- cadmium manganese telluride CdMnTe2 in No. 25: AK13 (remark: not the ground state) net magnetic moment μ 1.25 μB/atom
- hafnium molybdenum titanium nitride HfMoTiN3 in No. 164: DFT-PBEsol bulk modulus 306 GPa
- lithium gallium telluride LiGaTe2 in No. 166: PET-MAD-S 1.6 (machine-learned potential) (remark: without LO-TO splitting) highest Γ-point phonon frequency 272 1/cm [observed: LiGaTe2 (I-42d): highest zone-centre phonon 340 cm⁻¹ (Raman and infrared spectra)]
- Al1 B3 N4 in No. 215, uniaxial [111] strain of +1.5%: GFN1-xTB (tight binding) strain energy per atom 2.539 meV per atom, stress along the uniaxial loading direction (positive for tension) 7.421 GPa
- ordered K0.5Na0.5AuSe in No. 38: GW (G₀W₀@HSE06) calculated band gap 2.92 eV
- Cd4 Mg2 S1 Se3 Te2 in No. 8, same cell size and shape as Mg2Ge4Te2SSe3: DFT-PBEsol average distance from each atom to its closest neighbor 2.743 Å, average of the 6 shortest interatomic distances from the Cd site 2.862 Å
- Zr2TaMo3 in P2/m: DFT-PBEsol bulk modulus 183 GPa
- Cl2 Mg2 Se1 in No. 164: DFT (LDA) calculated Eg^dir 2.819 eV